First-principles data

compound & symmetry & case & method & remark & atomic volume [Å^3/atom] & measured \\
\hline
Pt$_{3}$CoGeSi$_{3}$ & Pm & - & PET-OMat-S (machine-learned potential) & - & 14.8 & - \\
Ca6SnGeO2 & P4/mmm & P4/mmm order with 33% unlike pairs & GGA-PBEsol & - & 21.1 & - \\
nickel monoaluminide (NiAl) & Amm2 & started as Pm & GGA-PBE & - & 12.5 & NiAl (Pm-3m): volume = 11.96 Å³/atom (diffraction) \\
BaSrFeH6 & F-43m & - & GGA-PBEsol & - & 12.2 & - \\
RbPb$_{2}$PBr$_{2}$ & P$\bar{6}$m2 & +1% biaxial strain in the (0001) plane & GGA-PBEsol & - & 31.7 & - \\
LiNbO3-type lithium metatantalate & - & +2.4% biaxial strain in the (0001) plane & PET-OMat-S (machine-learned potential) & - & 11.2 & unstrained LiTaO3 (R3c): volume = 10.57 Å³/atom (293 K, diffraction) \\
Sc$_{2}$Fe$_{2}$In & P4/mbm & - & GGA-PBE & - & 18.0 & - \\
InGa3N4 & Pm & - & DFT-LDA & - & 12.2 & - \\
MgZn2O3 & Cm & Cm order with 39% unlike pairs & rigid-ion Morse (force field) & - & 11.8 & - \\
Ga$_{3}$AlSb$_{4}$ & Pmm2 & - & GGA-PBEsol & - & 28.7 & - \\
Ta$_{8}$Nb$_{2}$B$_{5}$ & C2/m & - & GGA-PBEsol & - & 14.3 & - \\
manganese(II) telluride (MnTe) & Fm$\bar{3}$m & - & rSCAN & not the ground state & 25.2 & MnTe (P63/mmc): volume = 25.08 Å³/atom (diffraction) \\